Simulation summary

- RuNiAl2 (P4/mmm), +2% biaxial strain in the (110) plane: DFT-PBEsol density of states within about 0.2 eV of the Fermi energy 0.359 states/eV per atom, Fermi velocity averaged over the Fermi surface 5.196 10⁵ m/s, elastic strain energy 11.50 meV per atom, average in-plane stress (σ_xx + σ_yy)/2 (tensile > 0) 7.340 GPa
- gamma-platinum dibismuthide, (0001) in-plane biaxial strain of -1.5%: DFT-PBEsol calculated bandgap 0.00 eV [measured: unstrained PtBi2 (trigonal layered, P31m): band gap 0 eV (metallic, no gap)]